Q: What does SevenNet-l3i5 (machine-learned potential) give for Ga3AlN2Sb2 (space group Cm, monoclinic) (at 3 GPa) (remark: doubtful: it relaxed to a cell whose proportions differ from the given one's by over 8%)?
A: The volume is 17 Å³ per atom.

Q: What does DFT-PBEsol give for Cu4PdNiSn2 (space group Pmm2) (-1% biaxial strain in the (001) plane)?
A: The density of states within about 0.2 eV of the Fermi level is 0.385 states/eV per atom, the energy relative to the unstrained cell is 1.906 meV/atom and the mean in-plane stress, positive in tension is -2.099 GPa.

Task: estimate the DFT-PBE result for a freestanding sheet of ZrSnS4.
Answer: computed smallest direct gap 0.751 eV

Task: estimate the DFT-PBE result for lanthanum aluminum oxide (LaAlO3) (space group Imma, orthorhombic) (at 1.5 GPa).
Answer: hole mass (harmonic mean over directions) 1.562 m_e

Q: What does DFT-PBEsol give for SmSbTe (space group P4/nmm, tetragonal)?
A: The density of states within about 0.2 eV of the Fermi level is 3.120 states/eV per atom, the spin polarisation near the Fermi level is 84.73 % and the largest spin moment on one atom is 5.313 μB.

Task: estimate the DFT-PBEsol result for ZnPbTe2 (space group I4/mcm, tetragonal) (at 4 GPa).
Answer: lattice constant a 7.668 Å, lattice constant c 6.856 Å, density 8.696 g/cm³, mean distance to the nearest neighbour 2.804 Å, shortest distance from Zn to its first shell of neighbours 2.645 Å and longest distance from Zn to its first shell of neighbours 2.645 Å

Task: estimate the DFT-PBEsol result for Ga5InN4As2 (space group Cm, monoclinic) (under uniaxial strain of +3% in the [010] direction).
Answer: energy relative to the unstrained cell 6.757 meV/atom and uniaxial stress, positive in tension 4.854 GPa

Q: What does DFT-PBEsol give for Ir2GeSi2 (space group I4/mmm, tetragonal) ((001) in-plane biaxial strain of +0.75%)?
A: The lattice constant a is 4.106 Å, the lattice constant c is 9.449 Å, the density is 10.70 g/cm³, the mean distance to the nearest neighbour is 2.504 Å, the shortest distance from Ge to its first shell of neighbours is 3.126 Å and the longest distance from Ge to its first shell of neighbours is 3.130 Å.

Task: estimate the optB88-vdW result for tetragonal hafnium dioxide.
Answer: shear modulus (Hill average) 40.98 GPa, Young's modulus (Hill average) 114.5 GPa, elastic constant C11 366.4 GPa, elastic constant C12 232.3 GPa and elastic constant C13 61.69 GPa
Experimentally, HfO2 (P21/c) has a shear modulus of 109.2 GPa (powder, sonic resonance at room temperature). Experimentally, HfO2 (monoclinic, P21/c) has a Young's modulus of 240 GPa (298 K).

Q: What does PET-MAD-S 1.6 (machine-learned potential) give for cubic TaBiBa2O6?
A: The bulk modulus is 131 GPa.

Q: What does DFT-PBE give for PdCrO2 (space group C2/m) (-2.25% biaxial strain in the (010) plane)?
A: The density of states within about 0.4 eV of the Fermi level is 0.269 states/eV per atom, the largest spin moment on one atom is 2.614 μB and the mean in-plane stress, positive in tension is -9.230 GPa.
When PdCrO2 (R-3m) is measured, the ordered moment is 2.2 μB (for Cr, at 2 K, by neutron diffraction, on a single crystal).

Q: What does vdW-DF give for C49 titanium disilicide?
A: The volume is 15 Å³ per atom.
In experiments on TiSi2 (Fddd), the volume is 14.14 Å³/atom (diffraction).

Task: estimate the DFT (LDA) result for modified-fluorite ruthenium oxide.
Answer: density of states within about 0.4 eV of the Fermi level 0.485 states/eV per atom

Task: estimate the rev-vdW-DF2 result for SnGe3Se4 (space group Pm, monoclinic) ((001) in-plane biaxial strain of +1.5%).
Answer: lattice constant a 4.488 Å, lattice constant b 4.019 Å, lattice constant c 11.09 Å, density 5.420 g/cm³, mean distance to the nearest neighbour 2.618 Å and shortest distance from Sn to its first shell of neighbours 2.797 Å

Q: What does HSE03 give for AlScP2 (space group P3m1, trigonal)?
A: The computed smallest direct gap is 2.482 eV.

Task: estimate the DFT-r2SCAN result for Cs2CuAlBr6 (space group Fm-3m).
Answer: computed smallest direct gap 0.455 eV